silicon-III, -0.8% isotropic strain within the (001) plane
functional: DFT (r2SCAN)
average volume per atom: 18.1 Å3/atom
experiment: unstrained Si (Ia-3): volume 18.26 Å³/atom (diffraction)

SnInTi₆ (P6̄m2, no. 187)
functional: SCAN+rVV10
average volume per atom: 17.7 Å3/atom